Computed values

Formula & Space group & Case & Functional & Remark & Result & measured \\
\hline
BiNaTe$_2$ & I4$_1$/amd & - & MACE-MPA-0 (machine-learned potential) & - & volume per atom 33.1 Å3/atom & - \\
HfWVC3 & P-3m1 & P-3m1 order with 33% unlike pairs & PBE & - & DOS near E$_F$ (about ±0.4 eV) 0.465 states/eV per atom; Γ-point frequency of the computational cell's topmost phonon branch 679.0 cm^-1; ΔE relative to the P3m1 configuration 4.798 meV atom⁻¹ & - \\
CoKF$_3$ & P4/mmm & -3% [100] uniaxial strain & PBEsol & - & net spin moment 0.00 μB per atom & - \\
low cristobalite (SiO$_2$) & - & +1% [110] uniaxial strain & HSE06@PBE & - & computed smallest direct gap 7.300 eV & unstrained SiO2 (P42/mnm): optical gap = 8.75 eV (single crystal, 290 K, optical absorption threshold) \\
Zr$_2$HfGeS$_8$ & P-4m2 & - & PBE & - & crystallographic density D$_x$ 4.613 g/cc; average nearest-neighbor distance 2.499 Å; lattice parameter a 4.349 Å; c 13.14 Å; avg. NN distance at the Ge site (4 neighbors) 2.486 Å & - \\
ZrTlAlAs2 & P-4m2 & - & PBEsol & - & formation energy -0.21 eV atom⁻¹ & - \\
In$_3$Cd$_2$RhCe & P-4m2 & - & PBE & doubtful & DOS near E$_F$ (about ±0.2 eV) 1.144 states/eV per atom; DOS spin polarization near E$_F$ 57.22 % & - \\
ordered In$_{0.625}$Ga$_{0.375}$Se$_{0.625}$S$_{0.375}$ & Pm & under biaxial strain of +3% in the (001) plane & HSE06@PBE & - & computed smallest direct gap 0.759 eV & - \\